Computed values

Compound	Symmetry	System	lab value	Method	Remark	Result
YInO₃ (yttrium indium oxide)	Cm, monoclinic	-	-	WC	doubtful	orientationally averaged effective hole mass (harmonic average) 4.000 m_e
WPtHg	P4/nmm	on the lattice of WPtAg	-	rev-vdW-DF2	-	density of electronic states g(E) within roughly 0.2 eV on either side of the Fermi level 0.486 states/eV per atom
Pb₆SSe₄Te	P3m1, trigonal	-	-	DFT-HSE06	-	E_f -0.6 eV/atom
WMo₂	P4/mmm, tetragonal	-	-	DFT-HSE06	-	density of electronic states g(E) within roughly 0.2 eV on either side of the Fermi level 0.383 states/eV per atom
Li₂BaTe₂	P3̄m1, trigonal	-	-	PET-OMat-S+D3(BJ) (machine-learned potential)	-	shear modulus (VRH average) 17.49 GPa; Hill-averaged Young's modulus 43.81 GPa; single-crystal elastic constant C11 49.45 GPa; single-crystal elastic constant C12 16.43 GPa; single-crystal elastic constant C13 18.77 GPa; single-crystal elastic constant C33 60.30 GPa
SrCaAu₂As₂	Imm2, orthorhombic	-	-	SevenNet-l3i5 (machine-learned potential)	-	elastic Debye temperature θD 185.3 K
ordered Ge₀.₁₂₅Si₀.₈₇₅	P4̄m2, tetragonal	-1.5% uniaxial strain along [001]	-	GFN1-xTB (tight binding)	-	E_strain 1.317 meV/atom; σ (uniaxial, tension positive) -1.255 GPa
Fe₂Mn₃Ni	C2/m, monoclinic	on the lattice of Fe2Pd3Ni	-	DFT-PBEsol	-	magnetic moment 2.3 μ_B/atom
TaTi₄CN₄	P3m1, trigonal	-	-	DFT-r2SCAN	-	mean atomic volume 10 Å³ per atom
moganite (silica)	C2/c, monoclinic	+1% biaxial strain in the (010) plane	unstrained SiO2 (P42/mnm): optical gap = 8.75 eV (single crystal, 290 K, optical absorption threshold)	optB88-vdW	-	computed smallest direct gap 5.965 eV
NaCl-type cadmium selenide	-	+2% biaxial strain in the (001) plane, other dimensions held	unstrained CdSe (phase not stated): band gap = 1.7 eV (bulk macrocrystals)	AM05	-	computed energy gap 0.0 eV
Zr₂Pt₃Al	R3̄m, rhombohedral	-	-	DFT-PBEsol	-	mean atomic volume 17 Å³ per atom
Cs₂MoF₅	P4/mmm, tetragonal	+1.5% biaxial strain in the (001) plane, other dimensions held	-	HLE17	not the ground state	magnetic moment 0.4 μ_B/atom
CrIr₃	Pm3̄m, cubic	-1.5% biaxial strain in the (110) plane	-	v2-sregTM	-	density of electronic states g(E) within roughly 0.2 eV on either side of the Fermi level 0.683 states/eV per atom; mean Fermi velocity ⟨vF⟩ 5.725 10⁵ m/s; degree of spin polarisation around EF 43.19 %; largest atomic spin magnetic moment 1.893 μB
Ga2AlAs2Sb5	R3m	-	-	DFT-HSE06	-	computed energy gap 0.0 eV
HfZrCoNi	Amm2, orthorhombic	-	-	r²SCAN-L	-	mean atomic volume 16 Å³ per atom
Sr₂K₂NiO₂S₂	I4/mmm, tetragonal	on the lattice of Sr2K2NiO2Se2	-	HISS	-	magnetic moment 0.2 μ_B/atom
BaAgSeF	P4/nmm, tetragonal	+3% uniaxial strain along [100], other dimensions held	-	DFT-HSE06	without LO-TO splitting	highest optical phonon frequency at Γ 252 1/cm
AgInGa4S4Se4	P-42m	-	-	DFT-PBEsol	without LO-TO splitting	highest optical phonon frequency at Γ 337 1/cm
Y₄GaPS₂	P2/m, monoclinic	-	-	DFT-PBEsol	-	E_f -1.6 eV/atom
NbSe₂Br₂	C2/m, monoclinic	on the lattice of NbSe2I2	-	r²SCAN+D3(BJ)	-	minimum optical phonon frequency ω_min at the Γ point (imaginary modes negative) 41.45 1/cm
YTeF	C2/m, monoclinic	-	-	DFT-PBEsol	-	computed energy gap 0.2 eV
CaSnSSe	Pmm2, orthorhombic	-	-	DFT-PBEsol	-	minimum optical phonon frequency ω_min at the Γ point (imaginary modes negative) 30.83 1/cm
Ag2GeS2Te	Cmc21	+4.5% shear strain between [010] and [001]	-	HISS	-	computed smallest direct gap 1.934 eV; E_strain 2.662 meV/atom; shear stress τ 0.746 GPa